{"compound": "anti-K2NiF4-type Ca4Sb2O", "method": "LC-ωPBE", "volume [A^3/atom]": 25.3, "measured": "volume = 25.53 Å³/atom (diffraction)"}
{"compound": "ScIn3Se6", "space_group": "R3m", "method": "rVV10", "volume [A^3/atom]": 26.2}